Calculated properties

Experiment gives CsO (Immm) a volume of 26.11 Å³/atom (diffraction). Calculations on CsO [Cmce, orthorhombic] with r2SCAN yield an atomic volume of 26.3 Å³/atom.